First-principles data

hexagonal Sc5Sn3 [P63/mcm] was studied in DFT-HSE06, where its a-axis lattice constant equals 8.409 angstrom and its unit-cell edge length c equals 6.087 angstrom. When Sc5Sn3 (P63/mcm) is measured, a = 8.35, c = 6.055 Å (diffraction).
cubic HoIr2 [Fd-3m] was studied in B3LYP, where its a-axis lattice constant equals 7.594 angstrom. In the lab, it shows a = 7.49 Å (diffraction).
hexagonal Fe2BP3O12 [P63/m] was studied in revPBE, where its E_form equals -1.83 eV per atom.
Within G₀W₀@r2SCAN, C-type Y2O3 (on the r2SCAN structure) is found to have a calculated smallest direct gap of 6.24 eV. As measured, it has a band gap of 5.5 eV (bixbyite).